DFT results

DD-r2SCANH with spin-orbit coupling gives MoBSe3 (P-3m1) an excess of the least direct gap over the band gap by DD-r2SCANH of 0.33 eV.

DFT (r2SCAN) predicts that tetragonal ordered Mg₀.₅Zn₀.₅F₂ (No. 119) has a volume of 12 Å³/atom.

DFT (r2SCAN) predicts that orthorhombic platinum zirconium oxide (PtZrO₄) (No. 65) has a formation energy of -2.1 eV/atom.

DFT (r2SCAN) gives rhombohedral Li-Pd-Al compound LiPd₂Al₄ (No. 166) a least plasma energy over polarisations of 7.48 eV, a ratio of the second-greatest to the greatest of the three principal plasma energies of 1, a share of sunlight that a flat surface absorbs of 25 %, a transmittance of daylight through a film 10 nm thick of 70 %, a plasmonic quality −ε1/ε2 at 800 nm of 5.05 and a reflectance at 800 nm of 92 %.

r2SCAN+rVV10 gives cubic NiSeS (No. 216) a magnetic moment of 0.0 μB/atom.

vdW-DF3-opt2 gives rhombohedral cesium chloride (Cs₂Cl) (No. 166) a formation energy of -1.4 eV/atom.

DFT (r2SCAN) predicts that LuGaO3 (R-3) has a lattice thermal conductivity in its best direction at 300 K by the Boltzmann equation in r2SCAN of 7.31 W/(m K).

Measurements on V2O5 (orthorhombic layered (Pmmn)) find an optical gap of 2.3 eV (single crystal, 300 K, transmission EELS). hybrid DFT (HSE06) gives tetragonal vanadium pentoxide (V₂O₅) (No. 129) a theoretical band gap of 2.6 eV.